Calculated properties

| Formula | Symmetry | System | Theory | Remark | Result | measured |
|---|---|---|---|---|---|---|
| BiAlO₃ | #99 | - | MACE-MPA-0+D3(BJ) (machine-learned potential) | - | energy relative to the R3c phase 0.500 meV/atom | - |
| rutile SnO₂ | - | (110) in-plane biaxial strain of +1% | HSEsol | - | calculated E_g^dir 2.546 eV | unstrained SnO2 (P42/mnm): band gap = 3.5 eV (approximate) |
| HfSiC₂ | #186 | (0001) in-plane biaxial strain of +1.5% | PET-OMAD-S (machine-learned potential) | - | strain energy per atom 5.496 meV/atom; mean in-plane stress (negative in compression) 4.396 GPa | - |
| LuNi₂Si₂ | #139 | - | DFT (r2SCAN) | - | average volume per atom 14.3 Å^3/atom | - |
| HfZrTiN₃ | #44 | (001)-plane biaxial strain: +1.6%, cell clamped out of plane | PET-MAD-S 1.6 (machine-learned potential) | - | strain energy per atom 9.197 meV/atom; mean in-plane stress (negative in compression) 7.927 GPa | - |
| Ba₂NF | #164 | (0001) in-plane biaxial strain of +1.5% | DFT-PBEsol | - | orientationally averaged effective hole mass (harmonic average) 2.097 m_0; strain energy per atom 2.746 meV/atom; mean in-plane stress (negative in compression) 1.828 GPa | - |
| NaGe₅ | #113 | +2% [110] uniaxial strain | MACE-MPA-0 (machine-learned potential) | - | strain energy per atom 2.300 meV/atom; uniaxial stress (tension positive) 1.682 GPa | - |
| Mo₄SSe₇ | #156 | (0001)-plane biaxial strain: -1.5%, cell clamped out of plane | DFT (LDA) | - | calculated E_g^dir 1.172 eV | - |
| SiGe | #156 | +2.4% [112̄0] uniaxial strain | GFN1-xTB (tight binding) | - | average volume per atom 23.3 Å^3/atom | - |
| paraelectric LiNbO₃ | - | (0001) in-plane biaxial strain of -3% | DFT (LDA) | - | average volume per atom 9.9 Å^3/atom | unstrained LiNbO3 (R-3c): volume = 10.29 Å³/atom (diffraction) |
| GeSiO₄ | #113 | - | GW (G0W0@PBE) | - | calculated E_g^dir 4.975 eV | - |
| SrCaCu2O4 | P4/mmm | - | LAK | - | near-Fermi-level density of states (DOS, window half-width ≈ 0.2 eV) 0.180 states/eV per atom | - |
| WVSe₃Te | - | two-dimensional crystal, in the WMoSe₃Te lattice | DFT-PBE | - | magnetic moment per atom 0.14 μB per atom | - |
| WAg | #67 | - | DFT-PBEsol | - | average volume per atom 16.3 Å^3/atom | - |
| GaSb | - | (110)-plane biaxial strain: +2.4%, cell clamped out of plane | PBE+D4 | - | strain energy per atom 12.64 meV/atom; mean in-plane stress (negative in compression) 2.635 GPa | - |
| 2H-GaAs | - | - | DFT-PBE | - | average volume per atom 23.7 Å^3/atom | GaAs (F-43m): volume = 22.59 Å³/atom (diffraction) |
| PbSi₂ | #12 | (001) in-plane biaxial strain of +1.6% | DFT-PBE | - | average volume per atom 27.1 Å^3/atom | - |
| Sc₂SeTe₂ | #166 | - | DFT (LDA) | - | ΔE_f -1.41 eV atom⁻¹ | - |
| La₂RuVO₆ | #123 | 2.5 GPa | DFT-PBE | doubtful | magnetic moment per atom 0.11 μB per atom | - |
| BaTaO₃ | #221 | (111) in-plane biaxial strain of -1% | r2SCAN+rVV10 | - | average volume per atom 13.5 Å^3/atom | - |
| RuPtNi2Al8 | C2 | +3.38% shear strain between [010] and [100] | SCAN | - | near-Fermi-level density of states (DOS, window half-width ≈ 0.4 eV) 0.413 states/eV per atom | - |
| YVO₃ | #74 | - | DFT-PBEsol | - | near-Fermi-level density of states (DOS, window half-width ≈ 0.2 eV) 0.536 states/eV per atom; electron spin polarization in an energy window around E_F 98.99 %; largest local magnetic moment (spin contribution) 1.716 μB | YVO3 (phase not stated): ordered moment = 1 μB (for V, C-type phase between 77 and 116 K, noncollinear, neutron scattering) |
| BiScSeTe₂ | - | two-dimensional crystal, uniaxial strain ε_xx = +1.2%, x ∥ shortest lattice vector | DFT-PBEsol | - | strain energy per atom 0.713 meV/atom; 2D uniaxial stress σ (positive in tension) 0.759 N/m | - |
| LiBiO₂ | #99 | - | DFT-PBE | - | calculated E_g^dir 1.625 eV | - |
| SrCaNi₄As₄ | #12 | +3% [100] uniaxial strain, lateral dimensions fixed | DFT-PBEsol | - | mean NN distance 2.508 Å; distance from arsenic to the closest atom in its first coordination shell 2.334 Å; maximum distance from As to its first-shell neighbors 2.784 Å | - |
| α-cristobalite SiO₂ | - | +1% [110] uniaxial strain | DFT-PBE | - | a-axis lattice constant 5.099 Å; cell length c 7.085 Å; calculated density 2.167 g/cc; mean NN distance 1.635 Å; distance from silicon to the closest atom in its first coordination shell 1.635 Å; maximum distance from Si to its first-shell neighbors 1.636 Å | unstrained SiO2 (low cristobalite, P41212): a = 4.973, c = 6.927 Å (from used silica brick, X-ray diffraction), density = 2.3 g/cm³ (296 K) |
| GeSn₂C₃ | #156 | 2 GPa | DFT (LDA) | - | near-Fermi-level density of states (DOS, window half-width ≈ 0.2 eV) 0.253 states/eV per atom | - |
| In4SeS3 | P1 | - | PBE+D3(BJ) | without LO-TO splitting | highest Γ-point phonon frequency 286 cm-1 | - |
| rutile RuO₂ | - | - | GFN1-xTB (tight binding) | - | average volume per atom 10.6 Å^3/atom | volume = 10.45 Å³/atom (diffraction) |
| ScGaAlN₃ | #156 | - | PET-MAD-S 1.6 (machine-learned potential) | - | min. optical phonon freq. at Γ (imag. as negative) 139.9 cm-1 | - |
| InN | - | - | DFT-PBE | without LO-TO splitting | highest Γ-point phonon frequency 544 cm-1 | InN (F-43m): highest zone-centre phonon = 457 cm⁻¹ (film, Raman scattering) |
| TaMoS₂Se₂ | - | two-dimensional crystal, isotropic in-plane strain of +1% | DFT-PBEsol | - | mean NN distance 2.456 Å; vertical distance between the top and bottom atoms 3.281 Å; distance from tantalum to the closest atom in its first coordination shell 2.442 Å; maximum distance from Ta to its first-shell neighbors 2.592 Å | - |